| formula | symmetry | case | lab value | functional | remark | result |
|---|---|---|---|---|---|---|
| Ta₄Zn₅ | I4/mmm | - | - | DFT (PBE) | - | density of states within about 0.4 eV of the Fermi energy 0.496 states/eV per atom |
| ZrPtS₂Se₂ | Pm | free-standing 2D crystal, 4-layer | - | r2SCAN+D3(BJ) | doubtful | electron affinity (EA) 4.96 eV |
| ordered Hf₀.₅Zr₃.₅CN₃ | Pm | - | - | PET-OMAD-S (machine-learned potential) | - | transverse sound velocity vt of the polycrystalline aggregate 4.200 km/s; ΘD (elastic) 606.7 K |
| PdNiGe2 | Pmn21 | (100) surface, 7.0 Å film | - | DFT (PBEsol) | - | surface energy per unit area 1.49 J/m^2 |
| Ti₂Fe₄InAs | R-3m | lead atom occupying an indium lattice site, 1/4 substitution | - | DFT (PBE) | - | lattice constant a 4.192 Å; c 20.54 Å; average nearest-neighbor distance at the 14-coordinate dopant site 2.798 Å; change in cell volume per atom 0.731 % |
| SiO₂ | - | (100)-oriented film, about 8 Å thick, with sulfur in place of the outermost oxygen | - | DFT (PBEsol) | - | calculated direct gap Eg,dir 1.413 eV |
| LiAgCl₂ | R-3m | (11-20) surface, t_film = 3.7 Å | - | PBE0@PBE | - | ionization potential (IP) 8.60 eV |
| CdHgTe2 | - | (11-20) film, about 9 Å thick ({110} on the underlying cubic axes), with S for the outermost Te | - | DFT (PBEsol) | - | electron affinity (EA) 4.89 eV |
| ordered Mg₀.₇₅Zn₀.₂₅Se | R-3m | (11-20) surface, t_film = 9.6 Å | - | PBE+D3(BJ) | - | electron affinity (EA) 3.91 eV |
| Ge₂Sc₂Te₅ | P-3m1 | neutral hydrogen interstitial, 36 atoms per supercell | - | rVV10 | doubtful | highest spin moment of any atom 0.584 μ_B |
| ordered In₀.₈Al₀.₂As₀.₄Sb₀.₆ | R3m | (11-20) surface, t_film = 9.0 Å | - | PET-OMat-S+D3(BJ) (machine-learned potential) | - | surface energy per unit area 0.58 J/m^2 |
| ordered W₀.₅Mo₀.₅Se₁.₅Te₀.₅ | Pmn2₁ | free-standing 2D crystal, 2-layer | - | HSEsol | - | calculated band gap Eg 1.38 eV |
| CdMnTe2 | P-3m1 | - | - | DFT (PBE) | not the ground state | formation energy -0.16 eV per atom |
| hcp Co | - | substitutional nickel, 1/36 substitution | - | DFT (PBEsol) | - | density of states within about 0.4 eV of the Fermi energy 0.986 states/eV per atom; DOS spin polarization near EF -48.11 %; total magnetization of the cell 56.29 μ_B; highest spin moment of any atom 1.607 μ_B |
| PbO-type FeTe | - | neutral missing iron atom, supercell of 32 atoms, under tellurium-rich conditions | - | r2SCAN+rVV10 | - | E_form 0.46 eV |
| CrSiTe₃ | R-3 | free-standing 2D crystal, thickness 1 layer | - | r2SCAN+D3(BJ) | - | electron affinity (EA) 4.44 eV |
| Na₃Li₃Cl₄I₂ | P2/m | (110) surface, t_film = 3.5 Å | - | PET-MAD-S 1.6+D3(BJ) (machine-learned potential) | - | surface energy per unit area 0.43 J/m^2 |
| LaMn2Ge2 | I4/mmm | - | a = 4.196, c = 10.981 Å (ThCr2Si2-type tetragonal, 300 K, powder XRD) | DFT (PBEsol) | - | lattice constant a 4.001 Å; c 10.91 Å |
| Mo4S7Se | P3m1 | In substituting for Mo (site 3 of 4), 1 in 16 | - | PET-OMat-S+D3(BJ) (machine-learned potential) | - | substitutional energy 4.59 eV |
| HfWCo | Fmmm | (110) surface, 4.3 Å film | - | DFT (PBEsol) | - | mean nearest-neighbor separation 2.421 Å; film thickness (nucleus to nucleus) 2.462 Å; shortest interatomic distance 2.349 Å |
| HfSnSe₄ | P-3m1 | neutral fluorine interstitial, 24 atoms per supercell | - | PBE+D3(BJ) | - | maximum change in position of a host atom 0.514 Å |
| ordered Hf₀.₅Zr₀.₅O₂ | Pc | neutral missing oxygen atom (site 4 of 4), 24 atoms per supercell | - | DFT (PBE) | - | calculated largest spacing between adjacent energy levels near the Fermi level 2.312 eV; calculated energy gap between occupied and unoccupied states 1.245 eV |
| TiSnS₄ | Imma | - | - | SevenNet-0 (machine-learned potential) | without LO-TO splitting | ω_max(Γ) 299 cm^-1 |
| ordered PbS₀.₅Te₀.₅ | R-3m | (11-20) surface, t_film = 8.9 Å | - | DFT (PBEsol) | - | ionization potential (IP) 4.70 eV |
| rutile-type PdF2 | P42/mnm | (001) surface, 8.7 Å film | - | DFT (PBE) | - | surface energy per unit area 0.58 J/m^2 |
| Mn₃Fe₃Si₂ | P-6m2 | gallium atom occupying a silicon lattice site (site 1 of 2), 16.7% Ga-doped | - | DFT (PBEsol) | - | lattice constant a 4.986 Å; c 4.048 Å; average nearest-neighbor distance at the 12-coordinate dopant site 2.518 Å; change in cell volume per atom 1.395 % |
| HfZrTiN₃ | P3m1 | phosphorus atom occupying a nitrogen lattice site (next to 3 Hf and 3 Zr), 8.33% P-doped | - | DFT (PBEsol) | - | density of states within about 0.4 eV of the Fermi energy 0.354 states/eV per atom |
| SnBiSbTe₄ | R3m | free-standing 2D crystal, 2-layer | - | rev-vdW-DF2 | doubtful | ionization potential (IP) 5.03 eV |
| Hf3NbN4 | Pm-3m | - | - | DFT (PBEsol) | - | density of states within about 0.4 eV of the Fermi energy 0.369 states/eV per atom |
| Mg5Pb | P-62m | (10-10) surface, 4.8 Å film | - | DFT-LDA | doubtful | density of states within about 0.2 eV of the Fermi energy 0.389 states/eV per atom |
| Hf2CoCuGe2 | R3m | (11-20) surface, 8.2 Å film | - | DFT (PBE) | - | ionization potential (IP) 4.15 eV |
| ordered Si₀.₅Ge₀.₅ | Imm2 | - | Si0.5Ge0.5 (alloy, amorphous): optical gap = 1.43 eV (film, hydrogenated a-Si,Ge:H, about 50 at.% Ge, magnetron sputtered, Tauc plot) | HSE03 | - | calculated largest spacing between adjacent energy levels near the Fermi level 0.757 eV; calculated energy gap between occupied and unoccupied states 0.757 eV |